Crystal & Space group & Case & Method & Remark & Result & observed \\
\hline
Ti3CuAl2 & P2/m & +2% biaxial strain in the (001) plane & PBE & - & net magnetic moment 0.1 μB per atom & - \\
WMo3N4 & P3m1 & -1.6% biaxial strain in the (0001) plane & LDA & - & lattice constant a 2.773 Å; lattice constant c 22.76 Å; density 11.56 g/cm³; mean distance to the nearest neighbour 2.122 Å; shortest distance from W to its first shell of neighbours 2.098 Å; longest distance from W to its first shell of neighbours 2.174 Å & - \\
Al3PAs2 & P3m1 & +1.5% biaxial strain in the (0001) plane, other dimensions held & PBEsol & - & energy relative to the unstrained cell 5.553 meV/atom; mean in-plane stress, positive in tension 2.665 GPa & - \\
InSb & Immm & - & WC & doubtful: it includes the strain energy of another functional's geometry & energy relative to the wurtzite structure 38.38 meV/atom & - \\
tetragonal Nb$_{4}$N$_{3}$ & - & -0.8% equibiaxial strain in (001) & LDA & - & lattice constant a 4.286 Å; lattice constant c 8.540 Å; density 8.756 g/cm³; mean distance to the nearest neighbour 2.138 Å; shortest distance from N to its first shell of neighbours 2.135 Å; longest distance from N to its first shell of neighbours 2.149 Å & unstrained Nb4N3 (γ, I4/mmm): a = 4.386, c = 8.683 Å; unstrained NbN0.75 (alloy, tetragonal, I4/mmm): density = 8.32 g/cm³ (300 K, 42.9 at.% N) \\
ordered GaP$_{0.5}$As$_{0.5}$ & R3m & with the lattice vectors of In$_{2}$PAs & PET-OMat-S (machine-learned potential) & - & shear modulus (Hill average) 29.77 GPa; Young's modulus (Hill average) 56.59 GPa; elastic constant C11 57.41 GPa; elastic constant C12 -1.84 GPa; elastic constant C13 -4.38 GPa; elastic constant C33 60.84 GPa & - \\
SnSi$_{11}$ & Cm & -2.25% uniaxial strain parallel to [001] & PET-OMAD-S (machine-learned potential) & - & volume 21 Å³ per atom & - \\
HfZrS$_{3}$Se & P3m1 & +3.6% equibiaxial strain in (0001), other strain components zero & PBE+D3(BJ) & - & mean distance to the nearest neighbour 2.597 Å; shortest distance from Se to its first shell of neighbours 2.712 Å; longest distance from Se to its first shell of neighbours 2.712 Å & - \\
ScAu2CrO4 & P-3m1 & - & WC & doubtful: it includes the strain energy of another functional's geometry & formation energy -1.7 eV per atom & - \\
monoclinic Ga2S3 & Cc & - & PBE & - & volume 23 Å³ per atom & volume = 21.34 Å³/atom (294 K, diffraction) \\
MoSeTe & - & nanosheet & PBE & - & lattice constant a 3.436 Å; mean distance to the nearest neighbour 2.614 Å; height between the outermost atoms 3.483 Å & - \\
CsSnClI$_{2}$ & Pmmm & +0.5% equibiaxial strain in (001) & PBE & - & calculated smallest direct gap 1.688 eV & - \\
PtPdF8 & C2 & - & PBE & - & volume 14 Å³ per atom & - \\
CdZnPt2F12 & P-1 & -1.5% biaxial strain in the (001) plane & HSE06@PBE & - & calculated band gap 4.1 eV & - \\
ZrNi$_{4}$Zn & F$\bar{4}$3m & - & r²SCAN & - & density of states within about 0.2 eV of the Fermi level 0.584 states/eV per atom & - \\
Ti$_{5}$AlI$_{2}$ & I4/mmm & -2% uniaxial strain parallel to [001] & PBE+D3(BJ) & - & volume 21 Å³ per atom & - \\
MnCoSn2 & Fm-3m & -0.8% biaxial strain in the (111) plane & WC & not the ground state & density of states within about 0.2 eV of the Fermi level 1.271 states/eV per atom; mean Fermi velocity 2.340 10⁵ m/s; spin polarisation near the Fermi level -58.04 %; largest spin moment on one atom 2.664 μB & - \\
Cs$_{2}$LiInI$_{6}$ & P4/mmm & - & PBEsol & - & lattice constant a 5.893 Å; lattice constant c 11.81 Å; density 4.651 g/cm³; mean distance to the nearest neighbour 3.097 Å; shortest distance from Li to its first shell of neighbours 2.947 Å; longest distance from Li to its first shell of neighbours 3.097 Å & - \\
Cs$_{2}$Hg$_{2}$Sb$_{2}$SeS$_{5}$ & Cm & - & LDA & - & volume 28 Å³ per atom & - \\
CrAlHfN3 & I4mm & - & BLYP & - & calculated band gap 0.0 eV & - \\
ThSbTe & P4/nmm & - & r²SCAN+SOC & - & formation energy -1.2 eV per atom & - \\
SrPbTi$_{2}$O$_{6}$ & Pmm2 & +1.2% uniaxial strain parallel to [010] & PBE & doubtful & hole mass (harmonic mean over directions) 1.450 m_e & - \\
ordered Ge$_{0.25}$Si$_{0.75}$O$_{2}$ & P312 & - & r²SCAN & - & density 2.440 g/cm³; mean distance to the nearest neighbour 1.623 Å; lattice constant a 5.064 Å; lattice constant c 17.45 Å & - \\
FePO$_{3}$ & R3m & - & PBEsol & - & lattice constant a 5.434 Å; lattice constant c 7.356 Å; density 3.571 g/cm³; mean distance to the nearest neighbour 1.706 Å & - \\
TaAl$_{2}$ & Fm$\bar{3}$m & with the lattice vectors of MoAl$_{2}$ & PBEsol & - & density of states within about 0.2 eV of the Fermi level 0.970 states/eV per atom; mean Fermi velocity 4.197 10⁵ m/s & - \\
LuNbO$_{4}$ & I4$_{1}$/amd & - & r²SCAN+rVV10 & - & calculated band gap 4.5 eV & - \\
cubic PbZrO3 & Pm-3m & - & optB88-vdW & - & volume 15 Å³ per atom & PbZrO3 (Pbam): volume = 14.27 Å³/atom (100 K, diffraction) \\
La2NiTiO6 & P4/mmm & - & SevenNet-l3i5 (machine-learned potential) & - & elastic constant C11 317.7 GPa; elastic constant C12 113.6 GPa; elastic constant C13 128.8 GPa; elastic constant C33 189.1 GPa; elastic constant C44 -82.97 GPa & - \\
ScAlO$_{3}$ & R$\bar{3}$ & R3 chemical order, 57% hetero-pairs & PBEsol & - & density 3.977 g/cm³; mean distance to the nearest neighbour 1.922 Å & ScAlO3 (perovskite, Pnma): density = 4.28 g/cm³ \\
CrMn$_{2}$AlN & P4/mmm & - & PET-OMat-S (machine-learned potential) & - & shear modulus (Hill average) 89.68 GPa; Young's modulus (Hill average) 229.3 GPa; elastic constant C11 317.2 GPa; elastic constant C12 90.20 GPa; elastic constant C13 103.5 GPa; elastic constant C33 322.3 GPa & - \\
PtPdSi & F$\bar{4}$3m & uniaxially strained by +3% along [001], zero transverse strain & PET-MAD-S 1.6 (machine-learned potential) & - & lowest optical phonon at the zone centre (negative if imaginary) 142.6 cm⁻¹ & - \\
Ag$_{3}$In & P$\bar{3}$m1 & -1.2% equibiaxial strain in (0001) & r²SCAN & - & volume 19 Å³ per atom & unstrained Ag3In (Pm-3m): volume = 17.79 Å³/atom (diffraction) \\